According to r²SCAN, AlNaSe2 (space group I4/mcm, tetragonal) has a density of 3.74 g/cm³, an energy above competing phases of 21 meV/atom and a cohesive energy of 3.64 eV/atom.

According to r²SCANh, Ti3HfBa4O12 (space group Cm, monoclinic) has an energy of formation of -3.49 eV/atom.

At the r²SCAN level, In7Pt2U (space group I4/mmm, tetragonal) shows a net moment of 0.00 μB/atom.

According to r²SCAN+rVV10, tetragonal BaO2 (space group I4/mmm) has a density of 5.74 g/cm³ and a cohesive energy of 4.81 eV/atom. Experiment gives BaO2 (I4/mmm) a density of 5.43 g/cm³ (tetragonal).

At the HSE06 level, TlCs2F5 (space group Immm, orthorhombic) shows a computed band gap of 5.20 eV.

According to GGA-PBE, CaHfB2O6 (space group R-3, rhombohedral) has a density of 4.83 g/cm³, an energy above competing phases of -6 meV/atom and a cohesive energy of 6.91 eV/atom.

At the r²SCAN+rVV10 level, InTlGeTe4 (space group I-4, tetragonal) shows an energy of formation of -0.24 eV/atom.

According to r²SCAN, IrOs4Nb2Ta (space group Cmmm, orthorhombic) has an energy of formation of -0.27 eV/atom.

At the r²SCAN level, ReMgO4 (space group P2/c, monoclinic) shows an energy of formation of -2.15 eV/atom.

According to r²SCAN, Pt2Ni2FeTh (space group Amm2, orthorhombic) has a density of 13.80 g/cm³, an energy above competing phases of 132 meV/atom, a cohesive energy of 5.80 eV/atom and a states at Fermi level of 0.72 per eV per atom.

At the r²SCAN level, Sn (tin) (space group I4/mmm, tetragonal) shows a volume of 37.5 Å³/atom. As measured, Sn (I41/amd) has a volume of 27.05 Å³/atom (diffraction).

According to r²SCAN, Pt2La3Ge5 (space group Cmcm, orthorhombic) has a density of 8.64 g/cm³, an energy above competing phases of 15 meV/atom, a cohesive energy of 5.28 eV/atom and a states at Fermi level of 0.31 per eV per atom.

At the HSE06 level, WScN3 (space group R3c, rhombohedral) shows a computed least direct gap of 2.51 eV.

According to r²SCAN, Ti2S3 (titanium(III) sulfide) (space group R-3, rhombohedral) (spin-unpolarized) has an energy of formation of -1.62 eV/atom.

According to r²SCAN, FeCeSiH (space group P4/nmm, tetragonal) has a net moment of 0.00 μB/atom.

At the r²SCAN+rVV10 level, Ga2FeSe4 (space group P-42m, tetragonal) shows a density of 5.10 g/cm³, an energy above competing phases of 6 meV/atom and a cohesive energy of 3.71 eV/atom.

At the r²SCAN level, Cs2NaMn3Sn3 (space group P6/mmm) shows a density of 3.77 g/cm³, an energy above competing phases of 666 meV/atom, a cohesive energy of 2.03 eV/atom and a states at Fermi level of 0.41 per eV per atom.

At the GGA-PBE level, FeCsO2 (space group Cmce, orthorhombic) shows a computed least direct gap of 1.60 eV.

At the PBE linear response, mean field level, V3O6H (space group Cm, monoclinic) (transition: Curie) shows a mean-field Curie temperature by linear response of 1006 K.

At the r²SCAN level, Cr2SeSBr (space group Pnma, orthorhombic) shows an energy of formation of -0.92 eV/atom.

According to HSE06, ZrO2 (zirconium dioxide) (space group Pca21, orthorhombic) has a computed band gap of 5.54 eV. In the lab, ZrO2 (P21/c) shows a band gap of 5.5 eV.

According to r²SCAN, NaMnF3 (sodium manganese trifluoride) (space group P1, triclinic) has a computed band gap of 2.46 eV.

According to r²SCAN linear response, FeCoF6 (space group P2/m, monoclinic) has a magnon bandwidth by linear response of 113 meV, a Curie-Weiss temperature by linear response of -671 K and a magnon speed by linear response of 33.2 km/s.

At the HSE06 level, Cs2TlScF6 (space group I4/m) shows a computed least direct gap of 6.63 eV.